DFT results

1. CsMn2F5 in Imma: DFT-r2SCAN maximum local spin moment 4.610 Bohr magnetons
2. SrZnO2 in R-3m, under biaxial strain of +2% in the (10-10) plane: vdW-DF2 average volume per atom 21 Å³/atom; vs measured: unstrained SrZnO2 (Pnma): volume 13.90 Å³/atom (diffraction)
3. Cs2KYBr6 in Fm-3m, under biaxial strain of +2.4% in the (001) plane: GLLB-SC computed E_gap 7.7 eV
4. Co3Cu5 in P4/mmm: DFT-PBEsol total magnetic moment per atom 0.6 μB/atom
5. PdNiInSn in P4mm, -3.6% uniaxial strain along [001]: vdW-DF2 DOS within ~0.2 eV of EF 0.463 states/eV per atom, average Fermi velocity 6.253 10⁵ m/s
6. CoPt4 in I4/mmm, under biaxial strain of +0.8% in the (001) plane: DFT-PBEsol average volume per atom 14 Å³/atom
7. NaLiSn2Cl6 in R3: MACE-MPA-0 (machine-learned potential) G_VRH 3.63 GPa, Young's modulus (Voigt–Reuss–Hill average) 9.35 GPa, c11 17.59 GPa, c12 9.98 GPa, c13 2.04 GPa, c33 9.63 GPa
8. La2Fe2Ag in Cmmm: DFT-PBEsol mass density 7.848 g/cm^3, average nearest-neighbor distance 2.633 Å, unit-cell edge length a 3.784 Å, unit-cell edge length b 13.68 Å, c-axis length 4.065 Å, Fe-site bond length averaged over the 9 nearest neighbours 2.785 Å
9. C6H12P2O8 in P-1: HSE06+D3 mass density 1.536 g/cm^3, average nearest-neighbor distance 1.143 Å, unit-cell edge length a 6.009 Å, unit-cell edge length b 6.096 Å, c-axis length 9.388 Å, average distance from the P site to its first coordination shell 1.406 Å
10. Ti3Pd4 in I4/mmm: HSE12s average volume per atom 15 Å³/atom
11. Ba2WInO6 in Fm-3m: DFT (LDA) ΔHf -2.7 eV per atom
12. Pb3ZnTe4 in R-3m: HSE12 computed Eg (direct) 1.131 eV
13. MoP2 in Cmc21, at 12 GPa: DFT-r2SCAN unit-cell edge length a 3.093 Å, unit-cell edge length b 11.03 Å, c-axis length 4.893 Å, mass density 6.283 g/cm^3, average nearest-neighbor distance 2.233 Å, min. Mo–1NN distance 2.444 Å; vs measured: MoP2 (Cmc21): a = 3.13, b = 11.12 Å (single crystal, single-crystal X-ray diffraction, on the paper's own axes)
14. SrBiFeZrO6 in R3: DFT-PBEsol (remark: not the ground state) c44 54.44 GPa, maximum local spin moment 3.886 Bohr magnetons, isotropic Poisson ratio (VRH) 0.309, longitudinal sound speed in the polycrystalline material 5.470 km/s, isotropic aggregate VS 2.875 km/s, Debye characteristic temperature from elastic data 406.0 K
15. NbMo2CrN4 in P3m1: MACE-MPA-0 (machine-learned potential) ΔHf -0.5 eV per atom
16. Ta4MoFe3 in I4/mmm: DFT-PBEsol ΔHf -0.2 eV per atom
17. Ga2AlAsSe3 in Cm: DFT-r2SCAN electron effective mass 0.13 m0
18. C10H10Cl2HgN6O2 in P-1, pressurized to 4.5 GPa: r²SCAN+D3(BJ) (remark: without LO-TO splitting) ω_max(Γ) 3523 1/cm
19. CsRbRhCl4Br2 in I-4m2: DFT-PBEsol total magnetic moment per atom 0.1 μB/atom
20. KTiF2Cl2 in P4/mmm: vdW-DF-cx total magnetic moment per atom 0.2 μB/atom
21. Mg2Si in Fm-3m, +2.4% uniaxial strain along [111], other dimensions held: optB88-vdW softest optical mode frequency at q = 0 (negative if unstable) 244.7 1/cm
22. NiAu2Sn4 in R-3m, using the PdAu2Sn4 cell parameters: DFT-HSE06 DOS within ~0.2 eV of EF 0.377 states/eV per atom
23. Au2InBi2 in P21/m, under biaxial strain of +1.6% in the (100) plane: SevenNet-0 (machine-learned potential) (remark: doubtful: it relaxed to a cell whose proportions differ from the given one's by over 8%) average volume per atom 27 Å³/atom
24. TiVO4 in Pmn21: HISS (remark: doubtful) computed E_gap 3.8 eV